cubic BAs (space group F-43m, no. 216), lattice parameters set to BP values
functional: WC
computed band gap E_g: 0.95 eV
expt.: unstrained BAs (zincblende, F-43m): band gap 1.83 eV (single crystal, UV-Vis transmission)

Ti2Ni2GeSi (space group P21/m)
functional: LDA
average volume per atom: 12.7 Å^3/atom

tetragonal NaInClI (space group P4/mmm, no. 123)
functional: LAK
effective mass of electrons: 0.22 m₀

InSbSeTe2, sheet, -0.5% biaxial strain in its plane
functional: PET-OMat-S (machine-learned potential)
strain energy per atom: 0.379 meV per atom
mean normal membrane stress (tension positive): -0.397 N/m

monoclinic SnSSe (space group C2/m, no. 12), +1% uniaxial deformation along [010]
functional: r2SCAN+rVV10
remark: doubtful: the k-points may have missed a band edge, or a crossing of bands
harmonic average of the effective mass of holes over crystal directions: 0.648 m₀

InGaAlAs3 (space group P3m1), +0.75% uniaxial strain along [11-20]
functional: revPBE
remark: doubtful: the gap is so narrow that the bands may be crossed or inverted
computed E_g (direct): 0.057 eV

tetragonal LiCa2BiO4 (lithium calcium bismuth oxide) (space group P4/mmm, no. 123)
functional: MACE-MPA-0 (machine-learned potential)
remark: without LO-TO splitting
highest optical phonon frequency at Γ: 527 cm⁻¹

TiSe2 (titanium selenide), free-standing 2D crystal
functional: PET-MAD-S 1.6 (machine-learned potential)
in-plane ⟨Y_2D⟩: 64.01 N/m

orthorhombic GaB3N2P2 (space group Amm2, no. 38), at a pressure of 1.5 GPa
functional: PET-OMat-S (machine-learned potential)
average volume per atom: 10.5 Å^3/atom

rhombohedral HgCd3Zn3Se7 (mercury cadmium zinc selenide) (space group R3m, no. 160)
functional: PBE+D3(BJ)
E_form: -0.51 eV/atom

B2 ZrCu, under biaxial strain of -0.75% in the (001) plane
functional: PBE
mean density of states in a window of roughly ±0.2 eV centred on E_F: 1.407 states/eV per atom
⟨v_F⟩: 2.909 10⁵ m/s
strain energy per atom: 0.095 meV per atom

cubic MgZnAl4O8 (magnesium zinc aluminum oxide) (space group F-43m, no. 216), under biaxial strain of +1.5% in the (001) plane
functional: PBE
computed band gap E_g: 4.17 eV

tetragonal GeSi9 (space group I-4, no. 82)
functional: PBE
polycrystalline transverse sound velocity: 4.852 km s⁻¹
elastic-constant Debye temperature T_D: 581.4 K

CoNi7Al8 (space group Pmmm), +1% biaxial strain in the (001) plane
functional: LAK
computed band gap E_g: 0.00 eV

trigonal TaSiC2 (space group P3m1, no. 156)
functional: PBE
average volume per atom: 12.3 Å^3/atom

η-AuSn4 (space group Ccce, no. 68)
functional: SCAN
mean density of states in a window of roughly ±0.2 eV centred on E_F: 0.401 states/eV per atom

trigonal Sn2GeS3 (space group P-3m1, no. 164)
functional: PBE
shear modulus (VRH average): 36.39 GPa
E_VRH: 89.79 GPa
c11: 101.1 GPa
c12: 26.23 GPa
c13: 40.30 GPa
c33: 90.22 GPa

cubic BaSnO3, [110] axis strained by +1.5%, remaining dimensions unchanged
functional: PET-OMat-S (machine-learned potential)
remark: without LO-TO splitting
highest optical phonon frequency at Γ: 562 cm⁻¹
expt.: BaSnO3 (cubic perovskite, Pm-3m): highest zone-centre phonon 723 cm⁻¹ (single crystal, LO3 mode, flux-grown, far-IR spectroscopy)

Te8Se (space group C2)
functional: PBEsol
lowest Γ-point phonon frequency excluding acoustic modes (imaginary reported as negative): 30.80 cm⁻¹

TiSiO4 (space group F-43m)
functional: optB88-vdW
remark: doubtful
effective mass of electrons: 3.66 m₀

tetragonal LaCoF6 (lanthanum cobalt fluoride) (space group P42/mcm, no. 132)
functional: PBE+U
E_form: -3.31 eV/atom

monoclinic CoPtGeSi (space group P21, no. 4)
functional: r²SCAN
average volume per atom: 13.5 Å^3/atom

α-Hf, under biaxial strain of +0.75% in the (10-10) plane
functional: PBEsol
average volume per atom: 21.7 Å^3/atom
expt.: unstrained Hf (P63/mmc): volume 22.38 Å³/atom (diffraction)

tetragonal BaCaF4 (barium calcium fluoride) (space group P4/mmm, no. 123)
functional: PBE
E_form: -3.87 eV/atom

monoclinic WMoS2Se2 (space group Cm, no. 8), +3.6% shear, axes [010] and [001]
functional: LDA
computed band gap E_g: 0.68 eV
expt.: WMoS2Se2 (alloy, P63/mmc): optical gap 1.74 eV (nanostructure, UV-Vis absorbance)

AlN (space group P63/mmc), at 1.5 GPa
functional: LDA
average volume per atom: 13.8 Å^3/atom
expt.: AlN (P63mc) at ambient pressure: volume 10.43 Å³/atom (diffraction)

cubic SrZrO3 (space group Pm-3m, no. 221)
functional: LDA
remark: doubtful: it includes the strain energy of another functional's geometry
energy relative to the Cmcm phase: 57.91 meV per atom

orthorhombic InS (space group Pnnm, no. 58), under biaxial strain of -2.25% in the (001) plane
functional: PET-MAD-S 1.6 (machine-learned potential)
remark: doubtful: it relaxed to a cell whose proportions differ from the given one's by over 8%
strain energy per atom: 7.764 meV per atom
mean in-plane stress (negative in compression): -2.336 GPa

rhombohedral MgCuGe2O6 (space group R3, no. 146), at a pressure of 6 GPa
functional: PBEsol
mean density of states in a window of roughly ±0.2 eV centred on E_F: 0.392 states/eV per atom
spin polarization near the Fermi level: -99.94 %
largest single-site spin moment (m_max): 0.620 Bohr magnetons

trigonal SrCdZnAs2 (strontium cadmium zinc arsenide) (space group P3m1, no. 156)
functional: PBEsol+U
remark: without LO-TO splitting
highest optical phonon frequency at Γ: 193 cm⁻¹

monoclinic HfSiO4 (space group P21, no. 4)
functional: PBEsol
E_form: -3.06 eV/atom
expt.: HfSiO4 (I41/amd): formation enthalpy -2050 kJ/mol, or -3.542 eV/atom (powder, 298 K, drop solution calorimetry)

cubic GaAs
functional: LDA
average volume per atom: 22.5 Å^3/atom
expt.: volume 22.59 Å³/atom (diffraction)